Simulation summary

[DFT (LDA)] CaMn2PAs (11-20) surface in #156, 7.5 Å film: net magnetic moment μ = 0.8 μB/atom
[PBE+U] TiVO4 (100) surface in #31, 5.6 Å film (remark: doubtful: the result may owe much to the strain of another method's geometry): EA = 4.5 eV
[DFT (LDA)] rock-salt ScS in Fm-3m, (001) surface, 7.7 Å film: E_vac − EF = 3.1 eV
[HSEsol] w-BN in P63mc, (11-20) surface, 5.1 Å film: computed energy band gap = 5.3 eV [measured: bulk BN (phase not stated): band gap 6.4 eV (300 K, indirect)]
[PET-OMat-S (machine-learned potential)] MgFeF4 in #65: B0 = 92 GPa
[PET-MAD-S 1.6 (machine-learned potential)] WC-type molybdenum monophosphide: volume per atom = 14 Å3/atom [measured: volume 14.35 Å³/atom (diffraction)]
[DFT-PBE] elemental silicon (Si) in #206: computed occupied-unoccupied gap = 0.000 eV
[DFT-PBEsol] tin antimonide (SnSb) in #53, (100)-oriented surface, 6.0 Å film: E_vac − EF = 3.8 eV
[HSEsol] AlGaBN3 in #6: computed energy band gap = 3.7 eV
[HSE06@PBE] SnHfO3 in R-3, sheet, 1 layer: EA = 1.4 eV
[DFT-r2SCAN] Si6C5Ge in Pmm2, Ga substituting for Si (site 1 of 4), 1 in 24: energy of substitution = 0.3 eV
[DFT-PBEsol] Pd in Fm-3m, (111) surface, 11.4 Å film (remark: doubtful: it includes the strain energy of another functional's geometry): surface energy = 1.7 J/m^2 [measured: Pd (fcc, Fm-3m): mean surface energy 2.1 J/m²]
[DFT-PBEsol] ZrTi2TaSi8 in #25: DOS within ~0.4 eV of EF = 0.359 states/eV per atom, Voigt–Reuss–Hill shear modulus = 99.97 GPa, Hill Young's modulus EH = 244.5 GPa, Poisson's ratio (Hill) = 0.223
[DFT-PBEsol] stannite-type copper cadmium tin selenide, neutral cadmium antisite on the tin site (CdSn), 32-atom cell: mean radial shift ⟨Δr⟩ of the defect's first neighbours (negative if inward) = 0.014 Å, greatest distance moved by any host atom = 0.091 Å
[SCAN] Al4AsP3 in #215, neutral aluminum-site vacancy (VAl), 32-atom cell: net spin magnetisation per cell = 3 Bohr magnetons, maximum atom-resolved spin moment = 0.244 Bohr magnetons
[DFT (LDA)] 3R-moly disulfide, free-standing 2D crystal, 1 layer: ionization energy = 6.0 eV [measured: MoS2 (2H monolayer, P63/mmc): ionisation energy 6.02 eV (monolayer, UPS)]
[DFT-r2SCAN] Ti4VCrC4 in #2, sulfur atom occupying a carbon lattice site (S_C) (next to 2 Cr, 3 Ti and 1 V), 1 in 12 (remark: doubtful: it includes the strain energy of another functional's geometry): energy of substitution = 0.5 eV
[DFT-PBEsol] 4H diamond (carbon) in #194, (0001)-oriented surface, 8.3 Å film, hydrogen-capped: ionization energy = 3.6 eV
[DFT-r2SCAN] ThOs2Si2 in I4/mmm, (100) surface, 4.2 Å film: surface energy = 2.4 J/m^2
[DFT-HSE06] Al2NP (11-20) surface in #160, 6.9 Å film: ionization energy = 5.8 eV
[DFT-r2SCAN] Ta3Cu (111) surface in #221, 7.0 Å film: DOS within ~0.2 eV of EF = 0.954 states/eV per atom
[DFT-PBEsol] CsO3Cl (100) surface in #31, 16.4 Å film: ionization energy = 6.3 eV
[DFT-PBEsol] orthorhombic zinc silicon nitride (010) surface in #33, 6.2 Å film: EA = 3.7 eV
[DFT-HSE06] Ru2GeSi (001) surface in #4, 9.7 Å film: ionization energy = 4.9 eV